Computed values

Q: What does GGA-PBE give for alpha-FeSO₄ in #63?
A: The magnetic moment is 0.67 μB per atom.

Task: estimate the RPBE result for P₂TaNbO₈ in #71 (remark: doubtful: it includes the strain energy of another functional's geometry).
Answer: energy of mixing from PTaO4 and PNbO4 in the Cmmm structure -5.363 meV/atom

Q: What does GGA-PBEsol give for a neutral arsenic self-interstitial in InGaAsSb in #25 (pure-element reservoirs, 32-atom supercell)?
A: The formation energy is 1.91 eV.

Q: What does GGA-PBE give for NaGe₂N₃ in #36?
A: The volume is 12.7 Å³ per atom.

Q: What does HSE06@PBE give for a 2D slab of In₃GaSe₄ in #8 (2-layer stack) (remark: doubtful)?
A: The ionization energy is 5.90 eV.

Q: What does PBE+D3 give for SrAl₂Si₂(112̄0) surface in #164 (thickness t = 10.4 Å)?
A: The electron affinity is 3.46 eV.

Q: What does MACE-MPA-0 (machine-learned potential) give for zinc-blende HgS?
A: The volume is 27.1 Å³ per atom.
Measurements on HgS (F-43m) find a volume of 25.05 Å³/atom (diffraction).

Q: What does PBE+rVV10L give for the (110) surface of NbNiSi in F-43m (9.8 Å film) (remark: doubtful: it includes the strain energy of another functional's geometry)?
A: The surface energy is 1.96 J/m².

Q: What does MACE-MPA-0 (machine-learned potential) give for NiCoSi₄(112̄0) surface in #166 (thickness t = 5.7 Å)?
A: The surface energy is 1.40 J/m².

Q: What does PET-OMAD-S+D3(BJ) (machine-learned potential) give for ZrPtS₂Se₂ in #6 (remark: without LO-TO splitting)?
A: The highest zone-center phonon is 346 cm⁻¹.

Q: What does r²SCAN give for F substituting for O (4-fold site) in NaLiNb2O6 in R3 (1 in 24)?
A: The substitution energy is 0.05 eV.

Task: estimate the r²SCAN result for carbon on the nitrogen site (site 1 of 4) in Hf₅ZrN₆ in #10 (doped with 16.7% carbon).
Answer: lattice constant a 5.582 Å, lattice constant b 3.211 Å, lattice constant c 7.862 Å, mean distance from the doped site to its 6 nearest neighbours 2.258 Å and change in volume per atom 1.387 %

Task: estimate the LDA result for ReFe₃ in #194 (remark: doubtful: it includes the strain energy of another functional's geometry).
Answer: formation energy -0.17 eV per atom

Task: estimate the GGA-PBEsol result for SiGe4C in Cm.
Answer: volume 18.7 Å³ per atom

Task: estimate the PBE+D3 result for rock-salt RbCl(001) surface in #225 (thickness t = 16.3 Å).
Answer: calculated smallest direct gap 4.849 eV
When bulk RbCl (NaCl type, Fm-3m) is measured, the band gap is 8.2 eV.

Task: estimate the GGA-PBE result for Mn₂GaAl(110) surface in #47 (thickness t = 8.7 Å).
Answer: mean distance to the nearest neighbour 2.615 Å, distance between the film's outermost nuclei 6.942 Å and shortest distance between two atoms 2.605 Å